Calculated properties

At the MVS level, the SrPdTe(11-20) surface (space group P-6m2) (t_film = 9.2 Å) shows an ionization potential of 3.8 eV.

According to r2SCAN+D3(BJ), Sr2SI2 (space group C2/m) has an elastic stiffness constant C33 of 24.75 GPa and an elastic stiffness constant C44 of 6.23 GPa.

At the r2SCAN level, Mn6Co2Al7Ge (space group P4mm) (well-separated dopants) shows a minimum Ge–Ge separation of 3.865 angstrom.

According to rVV10, a 2D form of TaSe2 (space group P-6m2) (number of layers: 2) has a workfunction of 5.5 eV. Experiment gives TaSe2 (P63/mmc) a work function of 5.5 eV (film, 4 layers, in-situ ultraviolet photoemission).